Simulation summary

tetragonal YbLa2O4I in #123
functional: MACE-MPA-0 (machine-learned potential)
enthalpy of formation: -2.9 eV atom⁻¹

rhombohedral intermetallic NiCu6 in #148
functional: r2SCAN
DOS within ~0.2 eV of E_F: 0.362 states/eV per atom
G_H: 63.82 GPa
Young's modulus E in the Hill approximation: 170.5 GPa
C11: 283.5 GPa
C12: 128.8 GPa
C13: 106.7 GPa

RhCo3Ag2 in Amm2
functional: PBEsol
enthalpy of formation: 0.4 eV atom⁻¹

CeAuOS in Cmme, +1.8% shear strain between [010] and [001]
functional: PBEsol+SOC
remark: doubtful: the run may have ended in a false, metastable or unconverged electronic or spin state
DOS within ~0.2 eV of E_F: 1.691 states/eV per atom
maximum atom-resolved spin moment: 0.673 Bohr magnetons
largest orbital moment magnitude on any atom: 0.701 Bohr magnetons

monoclinic strontium titanium niobium oxide Sr2TiNbO6 in #12
functional: HSE06
calculated bandgap: 0.0 eV

Ba2LuRuO6 in Fm-3m
functional: optPBE-vdW
maximum atom-resolved spin moment: 1.917 Bohr magnetons
experiment: ordered moment = 2.43 μB (powder, for Ru, 5 K, elastic neutron scattering)

monoclinic RuAg2O2F4 in #12, -1% isotropic strain within the (010) plane
functional: r2SCAN
a-axis lattice constant: 9.740 angstrom
cell length b: 5.770 angstrom
length of lattice vector c: 5.383 angstrom
crystallographic density D_x: 5.440 g cm⁻³
average nearest-neighbor distance: 1.925 angstrom
shortest bond length from F to its first coordination sphere: 1.978 angstrom

tetragonal ZrTiGe2O8 in #82, +2.4% isotropic strain within the (001) plane
functional: TM
directionally averaged hole effective mass (harmonic mean): 0.985 m_0